First-principles data

[r²SCAN+U] O₆SnTiTl₄ in Pmn2₁, No. 31: formation energy = -1.68 eV/atom
[r²SCAN+rVV10] S₂SnTeTl₂ in Pnma, No. 62: calculated band gap Eg = 0.84 eV
[r2SCAN] magnesium silicide in Fm3̄m, No. 225: shear modulus = 51 GPa, E = 119 GPa [expt.: shear modulus 47.6 GPa (single crystal, isotropic average of measured single-crystal elastic constants), Young's modulus 120 GPa (antifluorite)]
[r2SCAN] VSi2 in F222, (011) surface: work function Φ = 4.35 eV [expt.: VSi2 (P6222): work function 3.2 eV (298 K)]
[anisotropic Eliashberg theory in r²SCAN] N₂ScZr in R3̄m, No. 166, spin-orbit: if heavy: anisotropic Eliashberg Tc with the r2SCAN functional (incl. SOC correction, if any) = 4.1 K
[r2SCAN] ZnAl3ZrN5 in P63mc: r2SCAN electronic dielectric constant = 5.74
[HSE06] CdPtO3 in Cmcm: calculated minimum vertical gap between the valence and conduction bands = 2.94 eV, density = 10.46 g/cm³, decomposition energy ΔEd (compound minus competing phases) = 78 meV/atom
[r²SCAN, for the best-conducting or the mean polarisation] Ni₃Pd₅ in P4/mmm, No. 123: lowest plasmon energy for the most conductive or the average polarisation = 7.88 eV
[HSE06] As₂KPZn₄ in R3̄m, No. 166: calculated band gap Eg = 0.54 eV
[r2SCAN] ordered LiMg₀.₅Hg₀.₅ in Fm3̄m, No. 225: calculated band gap Eg = 0.00 eV
[r2SCAN] Bi₃InY₂ in P3̄m1, No. 164: average volume per atom = 31.6 Å³/atom
[r2SCAN] Na8CaPd in Cmcm: density = 1.58 g/cm³, decomposition energy ΔEd (compound minus competing phases) = 14 meV/atom, cohesive energy per atom = 1.60 eV/atom, D(EF) = 0.42 per eV per atom
[r2SCAN] AgCu₂Sc₃Se₆ in P31m, No. 157: magnetization M = 0.00 μB/atom
[r²SCAN+rVV10] ordered LaSe₀.₇₅S₀.₂₅ in Pm3̄m, No. 221: bandwidth of hyperbolic dispersion = 0.00 eV, chroma √(a*² + b*²) = 14, CIE 1976 lightness (L*) = 58, CIELAB red–green component = 11, CIELAB yellow-blue coordinate b* = 9, smallest eigenvalue of the plasma frequency tensor = 5.52 eV
[Boltzmann equation in r²SCAN+U] monoclinic cupric oxide, temperature: 100: mean phonon Γ/ω at 100 K (r2SCAN+U BTE) = 0.10 %, κC/(κP + κC) at T = 100 K (r2SCAN+U phonon BTE) = 0.02 %
[HSE06] BNbO₄ in I4₁/a, No. 88: calculated band gap Eg = 4.00 eV